Simulation summary

[PET-OMat-S+D3(BJ) (machine-learned potential)] orthorhombic HgCl2 [Pnma], under biaxial strain of +1.5% in the (100) plane: V/N = 28.3 Å³/atom [experiment: unstrained HgCl2 (Pnma): volume = 27.37 Å³/atom (diffraction)]
[PET-OMat-S (machine-learned potential)] tetragonal LaNi2GeSb [P4/nmm]: V/N = 18.8 Å³/atom